Crystal  Space group  Case  Theory  Remark  Result  experiment
Hf2C  P-31m  on the lattice of Ta2C  HSE06  -  lowest Γ-point phonon frequency excluding acoustic modes (imaginary reported as negative) 55.50 cm-1  -
BeZnGe2As4  I-4  -  PET-MAD-S 1.6+D3(BJ) (machine-learned potential)  -  lowest Γ-point phonon frequency excluding acoustic modes (imaginary reported as negative) 90.45 cm-1  -
CaPtGeSi2  I4mm, No. 107  -  PET-OMat-S (machine-learned potential)  -  lowest Γ-point phonon frequency excluding acoustic modes (imaginary reported as negative) 94.98 cm-1  -
Na2BaSnCl6  R3  -  PBEsol  -  lowest Γ-point phonon frequency excluding acoustic modes (imaginary reported as negative) 59.28 cm-1; direction-averaged optical dielectric constant 3.190; directionally averaged long-wavelength refractive index 1.786; signed birefringence (nε − nω) -0.021  -
Tl2H2I3Br  Fmm2, No. 42  +1% biaxial strain in the (001) plane, other dimensions held  r2SCAN  -  lowest Γ-point phonon frequency excluding acoustic modes (imaginary reported as negative) 17.29 cm-1  -
Al5P2As2Sb  Imm2, No. 44  -  r2SCAN  -  lowest Γ-point phonon frequency excluding acoustic modes (imaginary reported as negative) 65.79 cm-1; average κL at 300 K 33.32 W/mK; Tr(κL)/3 at 300 K with zero isotopic mass variance 33.63 W/mK  -
RbNa2H3  Immm  +1.5% uniaxial strain along [001], other dimensions held  HSE06  -  lowest Γ-point phonon frequency excluding acoustic modes (imaginary reported as negative) 71.62 cm-1  -
BeO  P63/m  -  PBEsol  -  lowest Γ-point phonon frequency excluding acoustic modes (imaginary reported as negative) 238.7 cm-1; average κL at 300 K 85.62 W/mK; lattice thermal conductivity perpendicular to the c axis at 300 K 57.66 W/mK; κL along the c axis at 300 K 141.5 W/mK; Tr(κL)/3 at 300 K with zero isotopic mass variance 85.87 W/mK  BeO (P63mc): thermal conductivity 240 W/(m K) (298 K); BeO (bromellite, P63mc): thermal conductivity 370 W/(m K) (in the basal plane); BeO (wurtzite, P63mc): thermal conductivity 250 W/(m K) (ceramic)
BaCa2SeO6  R-3, No. 148  -  PBEsol  -  lowest Γ-point phonon frequency excluding acoustic modes (imaginary reported as negative) 94.75 cm-1; direction-averaged optical dielectric constant 3.903; directionally averaged long-wavelength refractive index 1.976; signed birefringence (nε − nω) -0.016  -
SnZnTe2  P3m1, No. 156  -  rVV10  -  lowest Γ-point phonon frequency excluding acoustic modes (imaginary reported as negative) 17.97 cm-1  -
ScY2AlO6  C2/m  -  MACE-MPA-0 (machine-learned potential)  -  lowest Γ-point phonon frequency excluding acoustic modes (imaginary reported as negative) -36.06 cm-1  -
CaAg  Cmcm  on the lattice of YAg  PET-OMAD-S (machine-learned potential)  -  lowest Γ-point phonon frequency excluding acoustic modes (imaginary reported as negative) 83.94 cm-1  -
Cu4As  I4/m, No. 87  -  PBEsol  -  lowest Γ-point phonon frequency excluding acoustic modes (imaginary reported as negative) 117.4 cm-1  -
Ir5Ni  P4/mmm, No. 123  +2% biaxial strain in the (110) plane, other dimensions held  PBEsol  -  lowest Γ-point phonon frequency excluding acoustic modes (imaginary reported as negative) 70.00 cm-1  -
marcasite-type ruthenium diarsenide  -  -  r2SCAN  -  lowest Γ-point phonon frequency excluding acoustic modes (imaginary reported as negative) 134.1 cm-1; average κL at 300 K 34.37 W/mK; Tr(κL)/3 at 300 K with zero isotopic mass variance 37.52 W/mK  thermal conductivity 16 W/(m K) (polycrystal, 295 K, laser flash)
AuGaS2  Cc, No. 9  -  LDA  -  lowest Γ-point phonon frequency excluding acoustic modes (imaginary reported as negative) 54.18 cm-1  -
Ga2AlP2As  I-4m2, No. 119  at 2 GPa  PBEsol  -  lowest Γ-point phonon frequency excluding acoustic modes (imaginary reported as negative) 80.92 cm-1; average κL at 300 K 29.64 W/mK; lattice thermal conductivity perpendicular to the c axis at 300 K 32.45 W/mK; Tr(κL)/3 at 300 K with zero isotopic mass variance 30.10 W/mK  -
Sr4SbTe2Cl  I4/mmm  +2.4% biaxial strain in the (100) plane, other dimensions held  PBEsol  -  lowest Γ-point phonon frequency excluding acoustic modes (imaginary reported as negative) -35.26 cm-1  -
ordered Si0.5Sn0.5  P-6m2, No. 187  -2% biaxial strain in the (0001) plane  r2SCAN  -  lowest Γ-point phonon frequency excluding acoustic modes (imaginary reported as negative) 49.87 cm-1; average κL at 300 K 63.47 W/mK; lattice thermal conductivity perpendicular to the c axis at 300 K 70.16 W/mK; κL along the c axis at 300 K 50.09 W/mK; Tr(κL)/3 at 300 K with zero isotopic mass variance 74.47 W/mK  -
α-tungsten carbide  -  +2.4% uniaxial strain along [0001]  PBEsol  -  lowest Γ-point phonon frequency excluding acoustic modes (imaginary reported as negative) 539.9 cm-1  -
ZrTiPt  I4mm  -  PET-OMat-S (machine-learned potential)  -  lowest Γ-point phonon frequency excluding acoustic modes (imaginary reported as negative) 116.8 cm-1  -
Ca4N2ClI  P-6m2  -  PBEsol  -  lowest Γ-point phonon frequency excluding acoustic modes (imaginary reported as negative) 62.90 cm-1  -
TaNb3AsBi3  Pmm2, No. 25  -  r2SCAN  -  lowest Γ-point phonon frequency excluding acoustic modes (imaginary reported as negative) 41.76 cm-1  -
Ir2SnPb3  Pn-3m  +4.5% shear strain between [001] and [110]  GAM  -  lowest Γ-point phonon frequency excluding acoustic modes (imaginary reported as negative) 43.60 cm-1  -
In2GaAlAs3P  Cm, No. 8  -1% biaxial strain in the (001) plane  PBEsol  -  lowest Γ-point phonon frequency excluding acoustic modes (imaginary reported as negative) 46.48 cm-1  -
tellurium hexafluoride  Im-3m, No. 229  at 8 GPa  HSE06+D3  -  lowest Γ-point phonon frequency excluding acoustic modes (imaginary reported as negative) -123.5 cm-1  -
Ti3Au  P4/mmm  -1% biaxial strain in the (001) plane  EAM (force field)  doubtful: it relaxed to a cell whose proportions differ from the given one's by over 8%  lowest Γ-point phonon frequency excluding acoustic modes (imaginary reported as negative) 76.94 cm-1  -
BeHgGeTe4  I-4, No. 82  -  HISS  -  lowest Γ-point phonon frequency excluding acoustic modes (imaginary reported as negative) 48.88 cm-1  -
HfTiMnCo  P4mm, No. 99  -  HSE06  -  lowest Γ-point phonon frequency excluding acoustic modes (imaginary reported as negative) 122.6 cm-1  -
BeZnTe2  P3m1, No. 156  -2.25% biaxial strain in the (0001) plane  PBEsol  -  lowest Γ-point phonon frequency excluding acoustic modes (imaginary reported as negative) 50.95 cm-1; average κL at 300 K 21.41 W/mK; lattice thermal conductivity perpendicular to the c axis at 300 K 23.19 W/mK; κL along the c axis at 300 K 17.84 W/mK; Tr(κL)/3 at 300 K with zero isotopic mass variance 23.30 W/mK  -
Hf3SeS  Cmcm, No. 63  -  PET-OMat-S (machine-learned potential)  -  lowest Γ-point phonon frequency excluding acoustic modes (imaginary reported as negative) 57.93 cm-1  -
La3YO  Pm-3m, No. 221  at 2 GPa  LDA  -  lowest Γ-point phonon frequency excluding acoustic modes (imaginary reported as negative) 91.02 cm-1  -